clausthalite (PbSe)
functional: HSE06 hybrid DFT
calculated energy gap: 0.75 eV
expt.: band gap 0.27 eV (powder, diffuse reflectance)

orthorhombic MgIn2Al6As8Te (space group Cmc2_1)
functional: HSE06 hybrid DFT
calculated energy gap: 2.08 eV

orthorhombic LiGaS2
functional: DD-RSH-CAM with spin-orbit coupling
calculated energy gap: 5.11 eV
expt.: band gap 4.15 eV

Ba2HfSnO6 (space group Fm-3m)
functional: G0W0 with spin-orbit coupling
calculated energy gap: 6.35 eV

orthorhombic ZnIn2Ge3O10 (space group Amm2)
functional: r2SCAN meta-GGA
calculated energy gap: 1.15 eV

cubic TlGa26As27 (space group F-43m)
functional: r2SCANh
calculated energy gap: 1.36 eV

triclinic PbGd15O24 (space group P1)
functional: HSE06 hybrid DFT
calculated energy gap: 2.56 eV

Rb2CdSiTe4 (space group I-42m)
functional: HSE06 hybrid DFT
calculated energy gap: 1.97 eV